Simulation summary

Crystal, Space group, Case, Theory, Remark, Ionization potential [eV], expt.
Tl₃SeF (100) surface, No. 11, 15.2 Å film, DFT-r2SCAN, -, 3.90, -
CsKCd₂P₂ (112̄0) surface, No. 164, 4.4 Å film, DFT (LDA), -, 2.40, -
Cs₂PdTe₂ (100) surface, No. 71, 8.1 Å film, DFT-HSE06, -, 2.79, -
Zn5S4Te, I-4, "(100) surface, 13.0 Å film", DFT-HSE06, -, 6.26, -
half-Heusler NaCdAs (110) surface, -, 18.4 Å film, HISS, -, 4.07, -
CsK2AsO4, I-42m, "(100) surface, 15.9 Å film", DFT-r2SCAN, -, 5.41, -
ordered AlP₀.₅Sb₀.₅ (112̄0) surface, No. 160, 6.2 Å film, DFT-HSE06, -, 5.48, -
BaAl2S4, P4/nbm, "(100) surface, 3.8 Å film", DFT-HSE06, -, 6.51, -
BaTeSe₂ (001) surface, No. 15, 3.6 Å film, DFT-r2SCAN, -, 4.63, -
CdHg₂S₃ (100) surface, No. 44, 12.4 Å film, DFT-PBEsol, -, 5.67, -
Cs₂NiH₄ (100) surface, No. 139, 15.2 Å film, DFT-HSE06, -, 4.11, -
MgBiS2Br, C2/m, "(100) surface, 12.6 Å film", HISS, -, 6.11, -
La₂MnNiO₆ (010) surface, No. 14, 10.8 Å film, DFT-HSE06, -, 6.44, -
ScTaCo₂Bi₂ (110) surface, No. 31, 7.7 Å film, HSE03+SOC, -, 3.90, -
ordered CdS₀.₇₅Te₀.₂₅ (112̄0) surface, No. 160, 4.2 Å film, DFT-PBEsol, -, 5.79, -
CsHSe (110) surface, No. 11, 10.8 Å film, DFT-r2SCAN, -, 4.42, -
LuH₂Br, -, ultrathin sheet, DFT-r2SCAN, -, 4.96, -
perovskite LuGaO₃ (100) surface, No. 62, 11.0 Å film, SOGGA, -, 6.17, -
ordered In₀.₅Ga₀.₅Te, -, ultrathin sheet, DFT-PBEsol, doubtful, 5.37, -
Al2O3, C2/c, "(010) surface, 11.5 Å film", r2SCAN+D3(BJ)-ATM, -, 7.33, -
CdAt₂, No. 166, "ultrathin sheet, 4 layers", r2SCAN+D3(BJ), -, 6.00, -
PbSnS₂, No. 14, "ultrathin sheet, 1 layer", rVV10, -, 4.61, -
SnO2, Pnma, "(001) surface, 11.3 Å film", MVS, -, 8.61, "SnO2 (rutile, P42/mnm): ionisation energy = 8.5 eV"
Tl₂PtCl₄Br₂ (101) surface, No. 139, 5.7 Å film, DFT-PBEsol, -, 6.49, -